Simulation summary

| formula | space group | case | method | remark | average volume per atom [A^3/atom] | experimental value |
|---|---|---|---|---|---|---|
| ZrTi3Si3Ge | Pm | -3% biaxial strain in the (001) plane | PET-OMat-S (machine-learned potential) | - | 15.5 | - |
| HfSi3O8 | P3 | - | PBE | doubtful | 18.8 | - |
| galaxite (MnAl2O4) | - | - | PBEsol | - | 9.8 | - |
| PbAl2SnO6 | I-42m | at 10 GPa | PBEsol | - | 10.1 | - |
| Li4Ag2ZnSi | R3m | - | MACE-MPA-0 (machine-learned potential) | - | 15.2 | - |
| Ca2Hg3Sn | R-3m | - | SevenNet-0 (machine-learned potential) | - | 27.4 | - |
| Nd6Hf3Cr4Ni | P63/mmc | - | PBE | - | 23.2 | - |
| BiSbTe2 | P3m1 | - | PBE+D3(BJ) | - | 32.5 | - |
| SnSi5Ge5C | Cm | - | revPBE | - | 21.5 | - |
| ordered Sn0.5Si0.5O2 | C2 | at 4 GPa | PBEsol | - | 15.1 | - |
| D022 TaAl3 | I4/mmm | +2% uniaxial strain along [001] | LDA | - | 15.5 | unstrained TaAl3 (I4/mmm): volume = 15.75 Å³/atom (293 K, diffraction) |
| VNbO4 | I-4m2 | - | PBE | - | 12.4 | - |
| Ge4SSe2Te | Pm | +2% uniaxial strain along [100] | rev-vdW-DF2 | - | 24.5 | - |
| Mg2TlInH6 | P4/mmm | +2.4% biaxial strain in the (100) plane | PET-OMat-S (machine-learned potential) | - | 13.4 | - |
| AgCd2GaS4 | Pmn21 | - | r2SCAN | - | 23.5 | volume = 23.30 Å³/atom (293 K, diffraction) |
| Ti3Al5 | Pmmm | - | MACE-MPA-0 (machine-learned potential) | - | 16.0 | - |
| ordered Mg0.5Zn0.5O | R-3m | -2% biaxial strain in the (0001) plane | CHGNet 0.3.0 (machine-learned potential) | - | 9.6 | - |
| anatase (TiO2) | - | +1.5% biaxial strain in the (001) plane | PBEsol | - | 11.4 | unstrained TiO2 (I41/amd): volume = 11.36 Å³/atom (diffraction) |
| Ag | Im-3m | - | CHGNet 0.3.0 (machine-learned potential) | - | 18.0 | Ag (Fm-3m): volume = 17.06 Å³/atom (diffraction) |
| Zn2InAl3O8 | R-3m | - | PBE | - | 10.7 | - |
| La3Ti2N3O4 | I-4m2 | - | LDA | - | 12.8 | - |
| B2NAs | P-6m2 | - | GFN1-xTB (tight binding) | doubtful: it relaxed to a cell whose proportions differ from the given one's by over 8% | 12.3 | - |
| Pb3S2Se | P-3m1 | - | PET-OMAD-S (machine-learned potential) | - | 26.6 | - |
| VCr2AlO6 | R3 | +2% biaxial strain in the (0001) plane | SevenNet-0+D3(BJ) (machine-learned potential) | not the ground state | 10.1 | - |